{"compound": "In3GaP4", "space_group": "I-42m", "method": "an optimally tuned hybrid (PBE-based, with a spin-orbit correction)", "theoretical optimally tuned hybrid-functional separation between the lowest direct gap and the fundamental gap [eV]": 0.00}
{"compound": "scandium nitride (Sc3N2)", "space_group": "R-3m", "method": "r²SCAN", "theoretical VBM–CBM gap [eV]": 0.00}
{"compound": "niobium palladium selenide (Nb2Pd3Se8)", "space_group": "Pbam", "method": "r²SCAN", "E_f [eV per atom]": -0.73}
{"compound": "Zr-Au-Zn compound ZrAuZn2", "space_group": "Cmcm", "method": "r²SCAN", "E_f [eV per atom]": -0.42}
{"compound": "Tl3TaSe2S2", "space_group": "P-421m", "system": "(110) surface, against: GaAs", "method": "r²SCAN+rVV10", "remark": "the crystal distorts in a learned potential", "VBM depth below vacuum (semi-local functional) [eV]": 5.55, "E_vac − E_CBM (semilocal DFT) [eV]": 2.96}
{"compound": "Cu-Zn-Al compound Cu15ZnAl4", "space_group": "P4/mmm", "method": "r²SCAN", "shear modulus G [GPa]": 48, "elastic modulus [GPa]": 131}
{"compound": "Ag2CdSiTe4", "space_group": "I-42m", "method": "the study of doping limits (r²SCAN+rVV10, against HSE06's band edges)", "n-type doping limit below the conduction band minimum [eV]": 0.66, "Fermi-level limit for hole doping, measured upward from the top of the valence band [eV]": 0.08}
{"compound": "zinc beryllium selenide (ZnBe3Se4)", "space_group": "P-43m", "system": "antimony-for-selenium substitution", "method": "the study of a defect (r²SCAN, against HSE06's band edges, with one trapped carrier's self-interaction removed)", "E_form (mid-gap Fermi level, growth conditions favoring the defect) [eV]": 1.48}
{"compound": "Sb2S3", "space_group": "Pnma", "method": "HSE06+D3", "mean atomic volume [Å³ per atom]": 23.0, "measured": "volume 24.25 Å³/atom (diffraction)"}
{"compound": "praseodymium molybdenum carbide (Pr2MoC2)", "space_group": "P42/mnm", "method": "r²SCAN", "mean atomic volume [Å³ per atom]": 18.0, "measured": "volume 17.44 Å³/atom (diffraction)"}
{"compound": "calcium zirconium oxide (Ca3Zr2O7)", "space_group": "Cmcm", "system": "(511) surface", "method": "r²SCAN", "specific surface energy [J/m2]": 1.25}
{"compound": "potassium copper thorium sulfide (K2Cu2ThS4)", "space_group": "C2/m", "method": "r²SCAN", "volumetric mass density [g cm⁻³]": 4.51, "energy relative to competing phases [meV atom⁻¹]": 1, "E_coh per atom [eV per atom]": 4.45}
{"compound": "indium niobium telluride (InNb6Te8)", "space_group": "P-6", "method": "r²SCAN", "E_f [eV per atom]": -0.51}
{"compound": "ScZn2", "space_group": "P63/mmc", "method": "r²SCAN", "elongation of the Wulff shape": 1.05, "flatness of the minimum-surface-energy crystal shape": 1, "proportion of the equilibrium particle surface occupied by the dominant facet type [%]": 39, "area-averaged γ of the equilibrium crystal shape (ECS) [J/m2]": 1.42, "5 nm particle formation energy [eV per atom]": -0.207, "sphericity of the Wulff shape": 0.97}
{"compound": "Al8Sb7N", "space_group": "F-43m", "method": "GGA-PBEsol", "area-averaged γ of the equilibrium crystal shape (ECS) [J/m2]": 0.42, "flatness of the minimum-surface-energy crystal shape": 1, "elongation of the Wulff shape": 1, "sphericity of the Wulff shape": 0.94, "5 nm particle formation energy [eV per atom]": 0.014}
{"compound": "SiTe", "space_group": "Pnma", "method": "r²SCAN+D4", "shear modulus G [GPa]": 13, "elastic modulus [GPa]": 32}
{"compound": "Y-Pd-Al compound Y2Pd3Al5", "space_group": "Ibam", "method": "r²SCAN", "total magnetic moment per atom [μB per atom]": 0.00}
{"compound": "C3S2", "space_group": "Cmce", "method": "r²SCAN+rVV10", "mean atomic volume [Å³ per atom]": 20.5}
{"compound": "lithium barium tantalum nitride (Li3Ba2TaN4)", "space_group": "C2/c", "method": "HSE", "theoretical direct band gap [eV]": 3.54, "theoretical Eg (with SOC) [eV]": 3.41}
{"compound": "lanthanum zinc oxide (La4Zn2O)", "space_group": "Fd-3m", "system": "(311) surface", "method": "r²SCAN+rVV10", "specific surface energy [J/m2]": 1.11}
{"compound": "gallium aluminum oxide (GaAlO3)", "space_group": "R32", "method": "r²SCAN+rVV10", "E_f [eV per atom]": -2.74}
{"compound": "MnTe8S6O29(SO3)", "space_group": "P1", "method": "r²SCAN", "remark": "the magnetic order is undecided", "highest magnetic moment on any atom [μ_B]": 2.45, "spontaneous magnetization [T]": 0.05, "energy by which FM order is favored over the best competing order [meV per magnetic atom]": 0.0}
{"compound": "ZnGaON", "space_group": "Pmc21", "method": "r²SCAN", "volumetric mass density [g cm⁻³]": 5.86, "energy relative to competing phases [meV atom⁻¹]": 76, "E_coh per atom [eV per atom]": 4.06}
{"compound": "zirconium aluminum carbide (ZrAl4C4)", "space_group": "P-3m1", "system": "(0001) surface", "method": "RPBE", "remark": "on the second side of (0001), next to Al and C", "Ea(H2(g) dissociative adsorption, RPBE) [eV]": 0.975, "RPBE transition-state energy for H2 dissociation [eV]": 0.98, "dissociative chemisorption energy of H2 with fragments on neighbouring sites at the RPBE level [eV]": 0.48}